First-principles data

1. PtPdSi2 [Pmn21], -1.5% uniaxial strain along [100]: DFT (r2SCAN) density of states within about 0.2 eV of the Fermi level 0.264 states/eV per atom, energy relative to the unstrained cell 1.324 meV/atom, uniaxial stress, positive in tension -1.592 GPa
2. AgAu4Pd [P-6m2]: DFT (r2SCAN) (remark: doubtful) density of states within about 0.2 eV of the Fermi level 0.309 states/eV per atom
3. Ni2In-type Fe2Ge: DFT (PBE) density of states within about 0.2 eV of the Fermi level 0.950 states/eV per atom, spin polarisation near the Fermi level -36.36 %, largest spin moment on one atom 2.303 μB
4. In2Al2P3As [Pm]: MACE-MPA-0 (machine-learned potential) shear modulus (Hill average) 33.33 GPa, Young's modulus (Hill average) 87.51 GPa, Poisson's ratio (Hill average) 0.313, Vickers hardness (empirical estimate) 5.034 GPa, longitudinal speed of sound in a polycrystal 5.610 km/s, transverse speed of sound in a polycrystal 2.929 km/s
5. ZnCdC2O6 [R-3]: r2SCAN+D3(BJ)-ATM static dielectric constant 9.3
6. ordered Ge0.75Si0.25O2 [C2/m], under uniaxial strain of -2.4% in the [100] direction: GW (G0W0@PBE) calculated smallest direct gap 4.721 eV
7. Cs2MnTe2 [Ibam]: DFT (PBEsol) volume 42.2 Å³ per atom; vs expt.: volume 43.20 Å³/atom (diffraction)
8. β-quartz germanium dioxide, pressure: 9 GPa: HSE06@PBE calculated smallest direct gap 5.258 eV; vs expt.: GeO2 (rutile, P42/mnm) at ambient pressure: optical gap 5.35 eV (direct-allowed transition)
9. HgMnS2 [P3m1]: DFT (PBE) (remark: not the ground state) formation energy -0.32 eV per atom
10. Ag3Sn [P-6m2], pressure: 10 GPa: DFT (PBE) calculated band gap 0.00 eV; vs expt.: Ag3Sn (Pmmn) at ambient pressure: band gap 0 eV (a metal, no gap)
11. CrMoO6, free-standing 2D crystal: hybrid DFT (HSE06) calculated band gap 2.47 eV
12. HCrO2 [Cmcm]: DFT (r2SCAN) magnetic moment 0.75 μB per atom